Q: What does r²SCAN give for trigonal NaNi2S2 (P-3m1)?
A: The volume per atom is 15.9 Å3/atom.

Task: estimate the r²SCAN result for monoclinic O4ScU (P2/c).
Answer: volume per atom 12.8 Å3/atom

Task: estimate the r2SCAN+rVV10 result for Sr2Sn(OH)8 (P21/c).
Answer: volume per atom 9.6 Å3/atom
In experiments on it, the volume is 9.86 Å³/atom (diffraction).

Q: What does r²SCAN give for rhombohedral Cl2Hf2LiN2 (R-3m)?
A: The volume per atom is 15.8 Å3/atom.

Q: What does PBE give for tetragonal GeLaMn (P4/nmm)?
A: The volume per atom is 22.2 Å3/atom.

Task: estimate the r²SCAN result for orthorhombic Cu2Li4NiO5 (Pmmm).
Answer: volume per atom 10.2 Å3/atom

Task: estimate the r²SCAN result for orthorhombic Mn2Pt3Sb3Ti (Imm2).
Answer: volume per atom 20.1 Å3/atom

Task: estimate the r²SCAN result for Ba2BiO4 (Cmce).
Answer: volume per atom 18.4 Å3/atom

Q: What does r²SCAN give for Th2UO6 (Immm)?
A: The volume per atom is 14.3 Å3/atom.

Q: What does r²SCAN give for hexagonal GeIrU (P-62m)?
A: The volume per atom is 19.1 Å3/atom.

Q: What does r²SCAN give for tetragonal Co2SnU2 (P4/mbm)?
A: The volume per atom is 18.7 Å3/atom.

Q: What does r²SCAN give for trigonal F12Na2U3 (P3)?
A: The volume per atom is 14.2 Å3/atom.

Q: What does r²SCAN give for tetragonal Cs2CuSb2Y (P-4m2)?
A: The volume per atom is 36.7 Å3/atom.

Task: estimate the r2SCAN+U+rVV10 result for tetragonal manganese molybdate (MnMoO4) (I-4).
Answer: volume per atom 27.2 Å3/atom
Experiment gives MnMoO4 (C2/m) a volume of 14.23 Å³/atom (diffraction).

Task: estimate the PBE result for monoclinic lutetium tantalate (LuTaO4) (P2/c).
Answer: volume per atom 12.7 Å3/atom
In the lab, it shows a volume of 11.92 Å³/atom (diffraction).

Task: estimate the r²SCAN result for monoclinic AlLiO6Si2 (C2/c).
Answer: volume per atom 9.7 Å3/atom
Measurements on it find a volume of 9.73 Å³/atom (297 K, diffraction).

Q: What does r2SCAN+U give for hexagonal Ba3CoI2O3 (P-6m2)?
A: The volume per atom is 27.2 Å3/atom.

Task: estimate the r2SCAN+rVV10 result for rhombohedral Ba3Nb2O8 (R-3).
Answer: volume per atom 17.1 Å3/atom
Experimentally, Ba3Nb2O8 (R-3m) has a volume of 17.29 Å³/atom (diffraction).

Task: estimate the r2SCAN+U result for triclinic F12LiNi3 (P1).
Answer: volume per atom 10.4 Å3/atom

Task: estimate the r2SCAN+rVV10 result for orthorhombic BaMnSb2 (Imm2).
Answer: volume per atom 30.6 Å3/atom
Measurements on BaMnSb2 (I4/mmm) find a volume of 31.22 Å³/atom (diffraction).

Q: What does PBEsol give for ErS2 (P4/nmm)?
A: The volume per atom is 18.4 Å3/atom.

Q: What does r2SCAN+U give for monoclinic NaO5ScV3 (Pm)?
A: The volume per atom is 10.8 Å3/atom.

Q: What does r²SCAN give for orthorhombic Co4MnSc (Cmmm)?
A: The volume per atom is 13.6 Å3/atom.

Task: estimate the r²SCAN result for monoclinic lithium beryllium phosphate (LiBePO4) (Pc).
Answer: volume per atom 9.9 Å3/atom

Q: What does HSE06+D3 give for trigonal Cl6Cu2Zr (P-31m)?
A: The volume per atom is 21.4 Å3/atom.

Task: estimate the HSEsol result for cubic Na3Se4Ta (I-43m).
Answer: volume per atom 25.2 Å3/atom

Task: estimate the PBEsol result for Sr3Cu2H9 (P-3m1).
Answer: volume per atom 10.7 Å3/atom

Task: estimate the r²SCAN result for tetragonal nickel niobate (NiNb2O6) (P42/mnm).
Answer: volume per atom 11.3 Å3/atom
In experiments on NiNb2O6 (Pbcn), the volume is 11.16 Å³/atom (diffraction).

Task: estimate the r2SCAN+rVV10 result for AgTeBr (P41).
Answer: volume per atom 30.7 Å3/atom

Task: estimate the r2SCAN+rVV10 result for HfTaNbO7 (P1) (no spin).
Answer: volume per atom 10.1 Å3/atom

Task: estimate the r2SCAN+rVV10 result for tetragonal lithium orthothiostannate (Li4SnS4) (I-42m).
Answer: volume per atom 21.0 Å3/atom

Task: estimate the r²SCAN result for monoclinic thorium oxydifluoride (ThOF2) (P21/m).
Answer: volume per atom 15.7 Å3/atom